First-principles data

With r2SCAN, with a whole hole, we obtain for β-tantalum oxide nitride in P2_1/c, No. 14 a σ_abs at the first N K-edge XAS peak (FCH) of 1.012 Mb, an energy of the first absorption maximum at the nitrogen K edge in the full-core-hole (FCH) approximation of 399.05 eV, a first inflection point of the N K-edge with a full core hole of 397.0 eV and an energy of the strongest N K-edge peak (full core hole) of 401.1 eV.
Calculations on Tb4CoAg in F-43m, No. 216 with r²SCAN (remark: 4f moments left out) yield a magnetization M of 0.00 Bohr magnetons per atom.
With r²SCAN, we obtain for FeIr in P-6m2, No. 187 a highest magnetic moment on any atom of 2.97 μB, a magnetization of 0.00 T, an abs(P(E_F)) of 0.00 % and an energy of the lowest non-ferromagnetic order relative to the ferromagnetic state of -216 meV per magnetic atom.
With r2SCAN+rVV10, we obtain for the Mn2Pd6Cu (001) surface in P4_2/mnm, No. 136 a surface energy γ of 2.02 J m⁻².
Experimentally, InSe (R3m) has an electronic permittivity of 7.34 (layered, in the basal plane, reflectivity). With r2SCAN, on the structure from HSE06+D3, we obtain for indium(II) selenide in R3m, No. 160 a r2SCAN electronic dielectric constant ε_∞ of 7.61.
Calculations on CdSbP in C2, No. 5 with HSE06 yield a calculated minimum direct band gap of 1.35 eV.
Calculations on Zr4Ga2S in C2/m, No. 12 with r²SCAN yield a minimum over directions of the r2SCAN phonon-limited resistivity ρ at room temperature of 41.77 micro-ohm cm.
Calculations on YMoB3 in P2_1/m, No. 11 with r²SCAN yield a magnetization M of 0.00 Bohr magnetons per atom.
With r2SCAN, with independent particles, we obtain for LaAg10Al2 in Fmmm, No. 69 a 193 nm k value of the film of 1.50 and an optical constant n of the film at a wavelength of 193 nm of 0.99.
With r2SCAN+rVV10, we obtain for K6MgTe4 in P6_3mc, No. 186 an E_form of -1.24 eV per atom.
Measurements on Sb2AsS2 (C2/m) find a volume of 24.04 Å³/atom (diffraction). With HSE06+D3, we obtain for Sb2AsS2 in C2/m, No. 12 an average volume per atom of 22.5 Å3/atom.
With r2SCAN+rVV10, we obtain for the Cu2SiSe3 (110) surface in Cc, No. 9 a surface energy γ of 0.52 J m⁻².
Calculations on KIr2O6 in P-31m, No. 162 with r2SCAN+DMFT at 600 K with no U on the anions, paramagnetic, from the conductivity under 0.5 eV yield a plasma energy from the DMFT conductivity integrated up to 0.5 eV of 2.07 eV.
Calculations on Hf11Ga10 in I4/mmm, No. 139 with r2SCAN, for the best-conducting or the mean polarisation (remark: above a zero of ε1 at 0.31 eV that is too damped to count) yield a lowest plasmon energy ħω_p (highest-conductivity or averaged polarization) of 17.12 eV.
With r²SCAN, we obtain for Ca5Cu2 in C2/c, No. 15 an average volume per atom of 31.2 Å3/atom.
Calculations on ZnIn2SnP4 in I-42m, No. 121 (temperature: 300, mass of: In, mass: 69.7) with Boltzmann equation in r2SCAN, with In's mass set to 69.7 yield a relative coherence contribution to the lattice thermal conductivity at room temperature (BTE, r2SCAN, one element's mass changed) of 0.24 %, a 4-phonon to total scattering rate ratio τ_4ph⁻¹/τ_tot⁻¹ for heat-carrying modes with one element's mass rescaled (phonon BTE, r2SCAN, 300 K) of 17.6 %, a mean free path above which phonons carry half of the heat at room temperature (Boltzmann transport equation, r²SCAN, altered mass for one element) of 461.9 nm, an a-axis lattice thermal conductivity κ_lat at room temperature with mass substitution on one element (r2SCAN, phonon BTE) of 38.24 W/m-K, a phonon thermal conductivity along the b axis at room temperature from r²SCAN Boltzmann transport calculations with the mass of one atomic species modified of 38.24 W/m-K and a κ_ph ∥ c (300 K, phonon BTE, DFT-r2SCAN, modified mass for one element) of 38.92 W/m-K.
Calculations on barium tritelluride in P-42_1m, No. 113 with PBE0 yield a calculated minimum direct band gap of 2.24 eV, a theoretical density of 6.04 g/cm3 and an energy above the lowest-energy combination of other phases of 10 meV/atom.
Calculations on NbPSe in Immm, No. 71 with r²SCAN yield a theoretical density of 6.38 g/cm3, an energy above the lowest-energy combination of other phases of 57 meV/atom, a cohesive energy of the solid of 4.95 eV per atom and an electronic density of states at the Fermi level N(E_F) of 0.35 per eV per atom.
With r²SCAN, we obtain for the (111) surface of ZrW7 in P4/mmm a surface energy γ of 3.49 J m⁻².
Calculations on half-Heusler TiPdSn in F-43m, No. 216 with r²SCAN yield an average volume per atom of 19.6 Å3/atom.
Calculations on Ti3SnN in Pm-3m, No. 221 with r²SCAN yield a highest magnetic moment on any atom of 0.58 μB, a magnetization of 0.45 T, an abs(P(E_F)) of 30 % and an energy of the lowest non-ferromagnetic order relative to the ferromagnetic state of 14 meV per magnetic atom.
With r²SCAN, we obtain for Sc3SnSb2 in Cmcm a magnetization M of 0.00 Bohr magnetons per atom.
With r²SCAN, we obtain for ordered Mg0.2Zn0.8Te in I-4, No. 82 a calculated energy band gap of 2.01 eV.
With HSE06, we obtain for quaternary Heusler TiFeCoAl (temperature: 300) a HSE06 lattice thermal conductivity κ_lat in the c direction at room temperature from the phonon Boltzmann equation of 91.32 W/m-K.